Compound; Symmetry; Case; Theory; Remark; Formation energy [eV/atom]; experiment
ordered Hf1.5Ti0.5Au3; No. 38; -; PET-OMat-S (machine-learned potential); -; -0.5; -
TaV2W2Si10; I4/mmm; -; DFT-PBEsol; -; -0.5; -
HfCuGeSi; P4/nmm; -; r2SCAN+rVV10; doubtful: it includes the strain energy of another functional's geometry; -0.5; -
ordered In0.8Ga0.2As; No. 82; -; DFT-PBEsol; -; -0.2; -
ordered Mg0.25Cd0.25Hg0.5Se; No. 156; P3m1 order with 30% unlike pairs; DFT-r2SCAN; -; -0.7; -
RhAu8; I4/mmm; -; DFT (LDA); doubtful: it includes the strain energy of another functional's geometry; 0.1; -
BiCa2PO6; No. 36; -; MACE-MPA-0 (machine-learned potential); -; -2.7; -
PbNi4Ca4; No. 12; -; DFT (LDA); doubtful: it includes the strain energy of another functional's geometry; -0.1; -
MoPt2-type VPt2; Immm; -; DFT (LDA); doubtful: it includes the strain energy of another functional's geometry; -0.6; formation enthalpy -111.6 kJ/mol (direct synthesis calorimetry at 1473 K)
HfRu6Ge4; No. 187; -; DFT-r2SCAN; -; -0.2; -
C4H7BrINSe2; Cc; -; DFT-PBEsol; -; -0.1; -
ScBiAu2Se4; No. 38; -; mBEEF; doubtful: it includes the strain energy of another functional's geometry; -0.5; -
ordered Ba0.5Sr0.5AuO4; No. 1; -; DFT-HSE06; doubtful: it includes the strain energy of another functional's geometry; -0.9; -
TaZrK2S6; No. 225; -; N12; -; -1.0; -
CdZr3O; Cmcm; -; DFT-HSE06; -; -1.2; -
ordered Cd0.2Mg0.8Se0.6Te0.4; No. 8; -; DFT-PBEsol; -; -0.9; -
Li2CdGeS4; I-42m; -; PET-MAD-S 1.6 (machine-learned potential); -; -1.0; -
MgAg2I4; No. 65; -; PET-OMAD-S+D3(BJ) (machine-learned potential); -; -0.8; -
TlNb8; No. 139; -; PET-OMAD-S (machine-learned potential); -; 0.1; -
Si2Ge3C; No. 156; -; DFT-HSE06; -; 0.4; -
TiNi5S2; No. 139; -; r2SCAN+rVV10; -; -0.5; -
SrTeSe2; No. 99; -; DFT-r2SCAN; -; -1.1; -
MgGe2Sn2O5; Cm; -; DFT-PBEsol; doubtful: the cell's symmetry or starting geometry may have kept it from a lower structure; -1.5; -
AgCs2GeBr5Cl; No. 107; -; LAK; doubtful: it includes the strain energy of another functional's geometry; -1.4; -